DFT results

At the DFT (PBEsol) level, a (110) slab of RbKNaSb (space group F-43m) (5.8 Å slab) shows a surface energy of 0.2 J/m². According to r2SCAN meta-GGA, a (100) slab of K2LiScCl6 (space group I4/m) (13.8 Å slab) has a surface energy of 0.3 J/m². At the r2SCAN+SOC level, a (110) slab of Sc5ZrRh4 (space group P4/mmm) (4.5 Å slab) shows a density of states within about 0.2 eV of the Fermi level of 0.517 states/eV per atom. According to DFT (PBEsol), SrCa2O3 (space group P-3m1) has a hole mass (harmonic mean over directions) of 0.812 m_e, a shear modulus (Hill average) of 70.76 GPa, a Young's modulus (Hill average) of 173.8 GPa, an elastic constant C11 of 196.5 GPa and an elastic constant C12 of 59.92 GPa. At the r2SCAN+D3(BJ) level, Va_{C}^{0} (site 5 of 5) in Ti2Zr2MoC5 (space group R3m) (supercell size: 40 atoms, reference: pure elements) shows a formation energy of 0.2 eV. At the HSE06 hybrid DFT level, Mo2NiAl9 (space group P1) shows a density of states within about 0.4 eV of the Fermi level of 0.364 states/eV per atom. According to r2SCAN meta-GGA, a (100) slab of RbBaBr3 (space group Pmmn) (7.3 Å slab) has an ionization potential of 5.7 eV. At the r2SCAN meta-GGA level, Ti6Al2N (space group P-3m1) shows a lattice constant a of 5.781 Å and a lattice constant c of 4.697 Å. As measured, bulk LaCo2AsN (Cmcm) has a band gap of 0 eV (metallic, no gap). At the HSEsol level, a (100) slab of LaCo2AsN (space group Cmcm) (5.6 Å slab) shows a theoretical band gap of 0.0 eV. At the r2SCAN meta-GGA level, In_{Si} in V6SiC3 (space group P2_1/m) (1 out of 4) shows a lattice constant a of 8.690 Å, a lattice constant b of 2.893 Å, a lattice constant c of 9.138 Å, a mean distance from the doped site to its 8 nearest neighbours of 2.749 Å and a change in volume per atom of 3.533 %. According to r2SCAN meta-GGA, CaMn2As2 (space group P-3m1) has a largest spin moment on one atom of 4.182 μB. According to r2SCAN+D3(BJ), Va_{Hf}^{0} (site 3 of 3) in Hf3TaS7Se (space group P3m1) (supercell size: 36 atoms) has a mean outward shift of the defect site's first shell of neighbours of 0.377 Å and a largest shift of a host atom of 0.834 Å.